{"formula": "Nb", "sg": "Im-3m", "case": "Hf substituting for Nb, 1 in 32", "xc": "r2SCAN", "substitutional energy [eV]": 0.24}
{"formula": "zirconium orthogermanate(100)", "sg": "I4̄m2", "case": "d_slab = 5.7 Å", "xc": "rigid-ion Morse (force field)", "surface formation energy [J m⁻²]": 1.81}
{"formula": "NaCl-type lithium fluoride(001)", "case": "d_slab = 5.9 Å", "experimental value": "LiF (Fm-3m): electron affinity = 1 eV (nanostructure, 15 nm nanocrystalline film on Si(001), not epitaxial, (e)", "xc": "MS2", "electron affinity [eV]": 0.59}
{"formula": "Ga₄P₂AsSb(112̄0)", "sg": "R3m", "case": "d_slab = 8.1 Å", "xc": "r2SCAN", "E_vac − E_VBM [eV]": 5.19}
{"formula": "ordered AlAs₀.₇₅P₀.₂₅", "sg": "P4̄3m", "xc": "LDA", "remark": "doubtful: it includes the strain energy of another functional's geometry", "energy relative to the composition-weighted average of AlP and AlAs in their F4̄3m forms [meV/atom]": 4.625}
{"formula": "NiCu2Al", "sg": "F-43m", "case": "(110) surface, 6.0 Å film", "xc": "EAM (force field)", "surface formation energy [J m⁻²]": 1.45}
{"formula": "Fe2PtNi", "sg": "Pmmm", "case": "(110) surface, 6.4 Å film", "xc": "WC", "magnetic moment per atom [Bohr magnetons per atom]": 1.75}
{"formula": "Cs₂FeCdC₆N₆", "sg": "Fm3̄m", "case": "neutral nitrogen vacancy, supercell of 32 atoms", "xc": "RPBE", "total magnetic moment per cell [Bohr magnetons]": 1, "maximum local spin moment [Bohr magnetons]": 0.795}
{"formula": "Pd2GeSi", "sg": "Pmn21", "xc": "PET-OMAD-S (machine-learned potential)", "Voigt–Reuss–Hill shear modulus [GPa]": 53.61, "aggregate Young's modulus Y (VRH) [GPa]": 143.4}
{"formula": "ilmenite-type lithium metaniobate(0001)", "sg": "R3̄", "case": "d_slab = 9.5 Å", "xc": "PBE", "remark": "doubtful: it includes the strain energy of another functional's geometry", "surface formation energy [J m⁻²]": 0.32}
{"formula": "Sn₃S₅Se", "sg": "P3m1", "case": "substitutional bromine impurity at the sulfur site (site 2 of 5), 1/20 substitution", "xc": "PBE+D3(BJ)", "unit-cell parameter a [Å]": 3.710, "lattice parameter c [Å]": 17.70, "doped-site bond distance d_avg, averaged over the 3 nearest neighbours [Å]": 2.866, "per-atom volume change ΔV/V0 [%]": 1.249}
{"formula": "Al₃PSb₂", "sg": "I4̄m2", "xc": "PBEsol", "unit-cell parameter a [Å]": 4.194, "lattice parameter c [Å]": 17.79}
{"formula": "ordered Ga₀.₂₅Al₀.₇₅As", "sg": "R3m", "case": "substitutional lead impurity at the aluminum site (site 3 of 3), 1/12 substitution", "xc": "AM05", "remark": "doubtful: it includes the strain energy of another functional's geometry", "substitutional energy [eV]": 1.92}
{"formula": "MoVS₄", "sg": "P6̄m2", "case": "substitutional antimony impurity at the vanadium site, 1/4 substitution", "xc": "LDA", "average DOS within approximately ±0.4 eV of the Fermi level [states/eV per atom]": 0.367, "total magnetic moment per cell [Bohr magnetons]": 0.000, "maximum local spin moment [Bohr magnetons]": 0.000}
{"formula": "α-sodium iridate", "case": "neutral sodium vacancy (site 3 of 3), supercell of 36 atoms", "xc": "HSE06", "total magnetic moment per cell [Bohr magnetons]": 7, "maximum local spin moment [Bohr magnetons]": 0.583}
{"formula": "BaSrHfZrO₆(100)", "sg": "I4̄", "case": "d_slab = 11.7 Å", "xc": "MACE-MPA-0 (machine-learned potential)", "surface formation energy [J m⁻²]": 1.07}
{"formula": "ordered Mg₀.₇₅Zn₀.₂₅O", "sg": "Pm3̄m", "case": "substitutional indium impurity at the magnesium site, 1/12 substitution", "xc": "PW91", "remark": "doubtful", "total magnetic moment per cell [Bohr magnetons]": 0.003, "maximum local spin moment [Bohr magnetons]": 0.000}
{"formula": "ZrSn2SSe5", "sg": "P3m1", "case": "Bi substituting for Sn (site 2 of 2), 1 in 8", "xc": "LDA", "remark": "doubtful: it includes the strain energy of another functional's geometry", "substitutional energy [eV]": 0.90}
{"formula": "cubic BaZrO3", "sg": "Pm-3m", "experimental value": "volume = 14.73 Å³/atom (diffraction)", "xc": "r2SCAN+D3(BJ)-ATM", "average volume per atom [Å3/atom]": 14.8}
{"formula": "TlTi₅Se₈", "sg": "C2/m", "case": "neutral titanium vacancy (site 3 of 3), supercell of 28 atoms", "xc": "PBE", "average DOS within approximately ±0.4 eV of the Fermi level [states/eV per atom]": 0.592}
{"formula": "BaPbHf₂O₆", "sg": "P4/mmm", "xc": "SevenNet-l3i5 (machine-learned potential)", "average volume per atom [Å3/atom]": 14.6}
{"formula": "Pd3PtGe2Si2", "sg": "Cm", "xc": "LDA", "average DOS within approximately ±0.4 eV of the Fermi level [states/eV per atom]": 0.263, "energy relative to the composition-weighted average of Pd₂GeSi and Pt₂GeSi in their Cm forms [meV/atom]": -8.858}
{"formula": "Na3As-type trisodium phosphide", "experimental value": "volume = 23.32 Å³/atom (165 K, diffraction)", "xc": "PBE", "average volume per atom [Å3/atom]": 23.5}
{"formula": "beryllium monoxide", "sg": "P4₂/mnm", "case": "substitutional lithium impurity at the beryllium site, 1/16 substitution", "xc": "r2SCAN", "total magnetic moment per cell [Bohr magnetons]": 1, "maximum local spin moment [Bohr magnetons]": 0.188}